## wurtzite FeN in P63mc
PBE results
cell volume per atom: 9.5 Å³ per atom
measured: FeN (F-43m): volume = 9.99 Å³/atom (diffraction)

## CaCu₂O₃ in No. 65
r²SCAN results
cell volume per atom: 11.8 Å³ per atom

## AgMnRuBr₆ in No. 149
r²SCAN+U+rVV10 results
remark: the magnetic order is undecided
largest atomic magnetic moment: 4.55 μB
saturation magnetization: 0.00 T
absolute value of the spin polarization at EF: 0.0 %
energy change from FM to the most stable non-FM ordering: -2 meV per magnetic atom

## LiN in No. 47
r²SCAN results
mass density: 1.93 g cm⁻³
energy above the convex hull of competing phases: -84 meV atom⁻¹
cohesive energy Ec: 3.57 eV atom⁻¹
DOS at EF: 0.20 per eV per atom

## 1T-cobalt disulfide
r²SCAN+rVV10 results
E_f: -0.37 eV atom⁻¹
measured: CoS2 (cattierite, Pa-3): formation enthalpy = -0.464 eV/atom (298 K)

## Sr₄SiI₄ in No. 12
HSE06, on r²SCAN's cells results
HSE06 bandgap deformation potential dE_g/dlnV: 3.41 eV
HSE06 bandgap pressure coefficient dE_g/dP: -222.0 meV per GPa

## Li3V2Si2O10 in Cm
r²SCAN+U results
E_f: -2.67 eV atom⁻¹

## CeMoB₄ in No. 65
r²SCAN results
E_f: -0.61 eV atom⁻¹

## BaPt in Cmcm
PBE results
E_f: -0.75 eV atom⁻¹

## Hf₃Os₃BeSi₂ in No. 189, compare: mixture
RPBE results
V0 (RPBE): 15.35 Å³ per atom
RPBE enthalpy of formation ΔHf at 0 K: -0.768 eV atom⁻¹

## nickel(II) selenide (NiSe) in No. 194
r²SCAN results
current spin polarization P (maximized over direction): 0.0 %
max. AM spin splitting: 0.19 eV
mean altermagnetic band splitting: 0.032 eV
stabilization energy of the best altermagnetic state over the best non-altermagnetic state: 34.6 meV per magnetic atom

## Ta₅MoAu₂ in No. 115
r²SCAN+rVV10 results
total magnetic moment per atom: 0.00 μB/atom